{"compound": "BiSBr (bismuth sulfobromide)", "space_group": "P2₁/m, no. 11", "system": "2D form, 5 layers thick", "expt.": "bulk BiSBr (Pnma): band gap 1.95 eV (experimental value quoted from Springer Materials)", "method": "DFT-LDA", "calculated band-gap energy [eV]": 1.21}
{"compound": "Al₅As₃Sb₂", "space_group": "Imm2, no. 44", "system": "(1 0 0) surface, slab thickness = 8.3 Å", "method": "hybrid DFT (HSE06)", "calculated band-gap energy [eV]": 1.64}
{"compound": "Ti2TaSi4Ge2", "space_group": "C2", "method": "hybrid DFT (HSE06)", "calculated band-gap energy [eV]": 0.00}
{"compound": "IrPtGe2", "space_group": "P21/m", "system": "(010) surface, 7.4 Å film", "method": "r²SCAN+SOC", "calculated band-gap energy [eV]": 0.00}
{"compound": "Ge₂Si₇C", "space_group": "R3m, no. 160", "system": "(112̄0) surface, slab thickness = 7.5 Å", "method": "DFT (PBEsol)", "calculated band-gap energy [eV]": 0.00}
{"compound": "Al₂SbP", "space_group": "P4̄m2, no. 115", "method": "SOGGA11", "calculated band-gap energy [eV]": 0.16}
{"compound": "V₃C", "space_group": "Pnma, no. 62", "method": "HISS", "calculated band-gap energy [eV]": 0.00}
{"compound": "Na₂ZrTeO₆", "space_group": "R3̄, no. 148", "method": "DFT (r2SCAN)", "calculated band-gap energy [eV]": 3.52}
{"compound": "InGa₄As₄Sb", "space_group": "Imm2, no. 44", "method": "r²SCAN+SOC", "calculated band-gap energy [eV]": 0.15}
{"compound": "Hf3NbO", "space_group": "R-3m", "method": "PBEsol+DMFT", "calculated band-gap energy [eV]": 0.00}
{"compound": "AuCu₅Sn₆", "space_group": "R3̄, no. 148", "method": "hybrid DFT (HSE06)", "calculated band-gap energy [eV]": 0.00}
{"compound": "ZnHg₂Se₂Te", "space_group": "P1, no. 1", "method": "BEEF-vdW", "calculated band-gap energy [eV]": 0.00}